First-principles data

With SCAN+rVV10, we obtain for Te4Sb3AsI4 [No. 8] a volume of 36.3 Å³/atom.

With TPSS, we obtain for MoP2 [No. 227] a density of states within about 0.2 eV of the Fermi level of 0.687 states/eV per atom.

With DFT-LDA, we obtain for chalcopyrite GaAlAs2 [No. 122] (remark: doubtful: it includes the strain energy of another functional's geometry) an energy relative to the P-4m2 structure of -0.58 meV/atom.

Calculations on Na2SnCd2Te4 [No. 12] with hybrid DFT (HSE06) yield a computed band gap of 1.22 eV.

Calculations on BaCoCu2O4 [No. 123] with DFT (PBEsol) yield a formation energy of -1.20 eV/atom.

Calculations on K2Ag2ThS4 [C2/m] with DFT (r2SCAN) yield a volume of 25.3 Å³/atom.

Calculations on Fe2NiSn [No. 216] with optB88-vdW yield a formation energy of 0.02 eV/atom.

With DFT (r2SCAN), we obtain for W2SiGe [No. 65] (same cell size and shape as Ti2SiGe) a mean distance to the nearest neighbour of 2.589 Å and a mean distance from the W site to its 12 nearest neighbours of 2.798 Å.

With HSE06+D3(BJ), we obtain for dehydroxylated pyrophyllite (Al2Si4O11) [No. 2] (biaxially strained by +2.25% in the (001) plane) a volume of 13.3 Å³/atom. Measurements on unstrained Al2Si4O11 (P-1) find a volume of 13.06 Å³/atom (diffraction).

Calculations on CaMg2Sb2 [No. 164] (at 6 GPa) with DFT (PBEsol) (remark: without LO-TO splitting) yield a highest zone-center phonon frequency of 276 cm-1.

Calculations on Ba2MnO2Cl2 [No. 139] with rVV10 (remark: not the ground state) yield a bulk modulus of 56 GPa.

Calculations on RbNaTa2O6 [No. 225] with r2SCANh yield a computed band gap of 3.40 eV.

Calculations on BSiPN4 [R3] with hybrid DFT (HSE06) yield a computed smallest direct gap of 6.107 eV.

Calculations on L12 Pt3Sn (biaxially strained by +1% in the (111) plane) with DFT (r2SCAN) yield a density of states within about 0.2 eV of the Fermi level of 0.295 states/eV per atom, a mean Fermi velocity of 3.155 10⁵ m/s, an energy relative to the unstrained cell of 3.148 meV/atom and a mean in-plane stress, positive in tension of 2.973 GPa.

Calculations on Ge2BiSbSe5 [No. 8] (uniaxial [100] strain of -0.5%) with DFT (PBEsol) yield a volume of 25.8 Å³/atom.

With WC, we obtain for BaCu2VS4 [No. 23] a density of states within about 0.4 eV of the Fermi level of 0.309 states/eV per atom, a spin polarisation near the Fermi level of 96.21 % and a largest spin moment on one atom of 1.087 μB.